{"compound": "NaZnAs", "space_group": "No. 129", "system": "+1.5% isotropic strain within the (001) plane", "method": "GGA-PBEsol", "lattice strain Δd/d_0 of the (001) planes [%]": -0.892}
{"compound": "Si2CGe", "space_group": "No. 160", "system": "-1.5% axial strain in the [0001] direction", "method": "PET-OMat-S (machine-learned potential)", "E(ε) − E(0) [meV atom⁻¹]": 1.996, "uniaxial stress (tension positive) [GPa]": -2.724}
{"compound": "L10 PdAu", "space_group": "No. 123", "method": "r²SCAN", "volume per atom [A^3/atom]": 16.2}
{"compound": "ordered PbS0.5Se0.5", "space_group": "No. 123", "method": "LDA", "remark": "without LO-TO splitting", "maximum zone-center phonon frequency (no LO-TO splitting) [cm-1]": 101}
{"compound": "ordered ZnSe0.5Te0.5", "space_group": "No. 156", "system": "-0.75% isotropic strain within the (11-20) plane", "method": "PET-OMat-S (machine-learned potential)", "volume per atom [A^3/atom]": 26.4}
{"compound": "RuNiSi4", "space_group": "No. 166", "system": "3 GPa", "method": "GGA-PBEsol", "volume per atom [A^3/atom]": 13.7}
{"compound": "Sc2Ge2Te5", "space_group": "P-3m1", "system": "-1.6% biaxial strain in the (10-10) plane", "method": "rev-vdW-DF2", "c-axis lattice parameter [Å]": 16.79, "density [g cm⁻³]": 5.778, "average nearest-neighbor distance [Å]": 2.900, "minimum first-shell distance around Ge [Å]": 2.943, "longest Ge bond length in the first coordination shell [Å]": 2.985, "lattice strain Δd/d_0 of the (10-10) planes [%]": 0.924}
{"compound": "fluorite CdF2", "method": "PBE0", "calculated E_g (direct) [eV]": 6.354, "measured": "smallest direct gap 8.4 eV"}
{"compound": "SnCdO2", "space_group": "No. 99", "system": "6 GPa", "method": "PBE+D3(BJ)", "volume per atom [A^3/atom]": 14.8}
{"compound": "RuRhAgAl", "space_group": "No. 216", "method": "SevenNet-0 (machine-learned potential)", "volume per atom [A^3/atom]": 15.0}
{"compound": "Mg2Ga2O5", "space_group": "No. 11", "method": "r²SCAN", "CBM effective mass [m_0]": 0.35}
{"compound": "wurtzite AlAs", "space_group": "P63mc", "system": "+3% biaxial strain in the (0001) plane", "method": "GW (G0W0 from PBE)", "calculated band gap E_g [eV]": 1.83, "measured": "unstrained AlAs (F-43m): band gap 2.15 eV (300 K)"}